Calculated properties

* Co4Zn [#87], (110)-oriented surface, 3.9 Å slab: r2SCAN net magnetization 1.49 μ_B/atom
* AgCuIn2Se4 [#121], (100)-oriented surface, 8.9 Å slab: HSE06 theoretical electronic band gap 1.05 eV [measured: AgCuIn2Se4 (alloy, I-42d): band gap 1.09 eV (film, 300 K, optical transmission)]
* rocksalt silver chloride, point defect Te(Cl), 3.7% Te doping: PBEsol (remark: doubtful) total spin magnetic moment of the cell 0.987 μB, highest spin moment of any atom 0.170 μB
* ScNi [#221], (110)-oriented surface, 13.3 Å slab: LDA DOS within ~0.2 eV of EF 0.712 states/eV per atom
* CdSnAsSb [#9], (010)-oriented surface, 9.0 Å slab: r2SCAN+D3(BJ)-ATM E_vac − E_VBM 5.00 eV
* InGeS3, point defect V(In)⁰ in a sheet, calculated in a cell of 30 atoms: r2SCAN+D3(BJ)-ATM (remark: doubtful) vacuum work function 5.57 eV
* In3Se [#166]: r2SCAN a-axis lattice constant 3.985 angstrom, cell parameter along the c axis 23.35 angstrom, mass per unit volume 6.568 g/cm³, mean distance to the closest neighbouring atom 2.969 angstrom, mean separation ⟨d⟩ between selenium and its 6 closest neighbors 2.922 angstrom
* CsK3Mg2Pb2 [Pm], Sc substituting for Mg, 1 in 8: r2SCAN substitution energy E_sub 1.11 eV